DFT results

ordered Hf₀.₆Zr₀.₄N (010) surface (Immm, No. 71), 4.5 Å thick by DFT (PBEsol) => calculated VBM–CBM gap 0.0 eV
TiPtSi2 (Pmn21), (100) surface, 5.3 Å film by DFT (PBEsol) => electronic density of states near the Fermi level (within about 0.2 eV) 0.920 states/eV per atom
Fe4Pt5Ni7 (Cmm2), Ir substituting for Pt (site 4 of 4), 20% Ir by DFT (PBEsol) => electronic density of states near the Fermi level (within about 0.4 eV) 0.990 states/eV per atom, electron spin polarization in an energy window around EF -34.39 %, max. atomic spin moment ms 3.031 μ_B
Ti₂ZrGeO₈ (Pm, No. 6) by DFT (PBEsol) (remark: doubtful) => hole effective mass (harmonic mean over directions) 4.402 m0
SrAl4 (I4/mmm) by DFT (r2SCAN) => electronic density of states near the Fermi level (within about 0.2 eV) 0.226 states/eV per atom
Cu3Ni5 (I4/mmm), Mn substituting for Cu (next to 4 Cu and 8 Ni), 16.7% Mn by WC => total spin magnetic moment of the cell 7.751 μ_B, max. atomic spin moment ms 3.227 μ_B
CuLaO₂, (112̄0) surface slab, around 8 angstroms thick, outermost lanthanum swapped out for yttrium by HSEsol => calculated VBM–CBM gap 3.8 eV
CsKBr2, (11-20) film, about 7 Å thick, with Rb for the outermost Cs by DFT (PBEsol) => E_vac − E_VBM 5.6 eV
ordered Hf₀.₇₅Ti₀.₂₅Se₂ (C2/m, No. 12), nanosheet, number of layers: 2 by PBE+D3(BJ) => distance between the outermost atomic planes 9.298 Å, mean layer spacing 6.066 Å
ordered Cd₀.₅Mg₀.₅Te (112̄0) surface (P3m1, No. 156), 4.6 Å thick by HSE06@PBE => calculated Eg^dir 3.334 eV
FeCo (100) surface (Cmmm, No. 65), 4.2 Å thick by PET-OMat-S (machine-learned potential) => surface energy 2.7 J/m2
LuYSi₂O₇ (C2, No. 5) by DFT (PBEsol) => unit cell dimension a 6.798 Å, b lattice parameter 8.884 Å, c lattice constant 4.732 Å
SiC (silicon carbide) (I4̄m2, No. 119), V_C×, +1% biaxial (001) strain, 32-atom supercell, Si-rich conditions by RPBE (remark: doubtful: it includes the strain energy of another functional's geometry) => E_form 4.1 eV
rock-salt calcium selenide (110) surface, 12.5 Å thick by DFT (LDA) => EA 2.8 eV; vs measured: CaSe (Fm-3m): electron affinity 2.32 eV (temperature dependence of conductivity and thermionic emission)
NiTc₃ (Pm3̄m, No. 221) by DFT (r2SCAN) => electronic density of states near the Fermi level (within about 0.4 eV) 0.829 states/eV per atom, alloy formation energy referenced to the Fm3̄m phases of technetium and nickel -52.48 meV per atom
Ba2SrCaTi4O12 (I4/mmm) by vdW-DF-cx => conduction-band effective mass 0.55 m0
Ti₂Mg₄SiGeO₁₂ (R3, No. 146) by DFT (r2SCAN) (remark: doubtful: it includes the strain energy of another functional's geometry) => formation enthalpy -2.9 eV atom⁻¹
AlTaHfC (P3̄m1, No. 164), V_C× (next to 6 Ta), 32-atom cell, μi = μi(pure element) by DFT (r2SCAN) => E_form 3.1 eV
Ni (I4/mmm) by DFT (PBE) => electronic density of states near the Fermi level (within about 0.4 eV) 1.553 states/eV per atom, electron spin polarization in an energy window around EF -67.79 %, max. atomic spin moment ms 0.639 μ_B, direction-averaged Drude plasma frequency 6.963 eV, intraband plasma frequency ωp (E ∥ ab) 6.960 eV, Drude plasma frequency for light polarized along c 6.968 eV; vs measured: Ni (Fm-3m): ordered moment 0.62 μB (for Ni, neutron scattering), plasma energy 4.88 eV (Drude fit by eye to infrared optical constants), plasma energy 4.9 eV
ordered BeTe₀.₇₅Se₀.₂₅ (P4̄3m, No. 215) by DFT (PBE) (remark: doubtful: it includes the strain energy of another functional's geometry) => enthalpy of mixing ΔH_mix from the F4̄3m end members BeTe and BeSe 26.80 meV per atom
zinc-blende mercury selenide (F4̄3m, No. 216) by SevenNet-0 (machine-learned potential) => average volume per atom 31 Å³ per atom; vs measured: volume 28.07 Å³/atom (diffraction)
GaP (gallium phosphide), (110)-oriented surface, 15.4 Å thick by DFT (PBEsol) => calculated Eg^dir 1.608 eV; vs measured: bulk GaP (F-43m): smallest direct gap 2.78 eV (298 K, at zone centre)
ordered PbS₀.₈Te₀.₂ (I4/m, No. 87), V_Pb× (next to 4 S and 2 Te), 30-atom cell, μi = μi(pure element) by DFT (PBEsol) => E_form 1.8 eV
ScBaO₂I (Cmcm, No. 63) by revPBE => calculated VBM–CBM gap 3.2 eV